Computed values

Task: estimate the r²SCAN result for tetragonal FeRuZnGe (I4/mmm).
Answer: magnetic moment 0.58 μB/atom

Task: estimate the GGA-PBE result for the (100) surface of Rh3Ni2 (C2/m) (3.8 Å film).
Answer: magnetic moment 0.67 μB/atom

In experiments on YCo5 (P6/mmm), the saturation moment per atom is 1.283 μB (powder, 4.24 K, magnetization in fields up to 70 kOe).
Task: estimate the GGA-PBEsol result for CaCu5-type YCo5.
Answer: magnetic moment 1.18 μB/atom

Q: What does GGA-PBE give for orthorhombic Co3Ag (Pmmn)?
A: The magnetic moment is 1.27 μB/atom.

Task: estimate the DFT-LDA result for rhombohedral MnNiSe2 (R3m).
Answer: magnetic moment 0.82 μB/atom

Measurements on Fe (fcc, Fm-3m) find a saturation moment per atom of 2.5 μB (film, metastable fcc, epitaxial, high-spin, lattice constant 3.65 A).
Q: What does revPBE give for fcc iron (Fm-3m) (remark: not the ground state)?
A: The magnetic moment is 1.14 μB/atom.

Task: estimate the r²SCAN result for tetragonal MgMnGe (100) (P4/nmm) (slab thickness = 9.7 Å).
Answer: magnetic moment 1.15 μB/atom

Q: What does DFT-LDA give for MnP-type chromium arsenide (100) (slab thickness = 11.2 Å) (remark: doubtful: the cells may differ in a second way, such as a distortion that only some of them made, so their differences needn't come from the stated change)?
A: The magnetic moment is 1.20 μB/atom.

Q: What does r²SCAN give for a film with its surfaces parallel to the (101) planes of BaMn2P2 (≈11 Å thick, P → As substitution at the outermost P sites)?
A: The magnetic moment is 0.95 μB/atom.

Q: What does GGA-PBE give for orthorhombic FeNiB2 (Amm2)?
A: The magnetic moment is 0.19 μB/atom.

Q: What does GGA-PBE give for a film with its surfaces parallel to the (111) planes of scandium (Sc) (≈8 Å thick, Sc → Ti substitution at the outermost Sc sites)?
A: The magnetic moment is 1.31 μB/atom.

Task: estimate the GGA-PBE result for orthorhombic PdNi (001) (Pmmn) (slab thickness = 21.6 Å).
Answer: magnetic moment 0.55 μB/atom

Q: What does GGA-PBEsol give for GdLi (Pm-3m)?
A: The magnetic moment is 3.91 μB/atom.

Q: What does GGA-PBE give for tetragonal LaGdPt2Bi2 (P-4m2)?
A: The magnetic moment is 1.17 μB/atom.

Task: estimate the GGA-PBE result for a sheet of VCr3O4Cl4.
Answer: magnetic moment 0.92 μB/atom

In the lab, Co (Fm-3m) shows a saturation moment per atom of 1.7 μB (fcc, approximate value).
Q: What does DFT-LDA give for fcc cobalt?
A: The magnetic moment is 1.66 μB/atom.

Q: What does DFT-LDA give for the (110) facet of cubic nickel (Ni) (Fm-3m) (slab thickness = 11.0 Å)?
A: The magnetic moment is 0.63 μB/atom.

When Fe3Pt (Pm-3m) is measured, the saturation moment per atom is 2.15 μB.
Task: estimate the r²SCAN result for L12 Fe3Pt (Pm-3m).
Answer: magnetic moment 2.32 μB/atom

Q: What does GGA-PBE give for a film with its surfaces parallel to the (001) planes of titanium monoselenide (TiSe) (≈9 Å thick, Se → B substitution at the outermost Se sites)?
A: The magnetic moment is 0.09 μB/atom.

Task: estimate the GGA-PBE result for tetragonal Fe2CoPd (110) (P4/mmm) (slab thickness = 5.8 Å).
Answer: magnetic moment 1.99 μB/atom

Q: What does GGA-PBEsol give for Heusler MnNi2Sn (110) (Fm-3m) (slab thickness = 8.4 Å)?
A: The magnetic moment is 1.08 μB/atom.

Q: What does GGA-PBE give for the (100) surface of RuCoGeSi (P21) (9.3 Å film)?
A: The magnetic moment is 0.00 μB/atom.

Task: estimate the GGA-PBEsol result for the (001) surface of Mn2Fe3 (C2/m) (13.3 Å film).
Answer: magnetic moment 1.88 μB/atom

Q: What does DFT-LDA give for tetragonal HfCoNiSi2 (100) (I-4m2) (slab thickness = 5.6 Å)?
A: The magnetic moment is 0.00 μB/atom.